SbO(AsO4) (P212121): calculated and measured properties

Volume: calculated: HSE06 14.36 Å³/atom; r2SCAN+rVV10 14 Å³/atom; r2SCAN 14.24 Å³/atom; HSEsol 14.01 Å³/atom; r2SCAN+D4 14.05 Å³/atom | expt.: 14.04 Å³/atom (diffraction)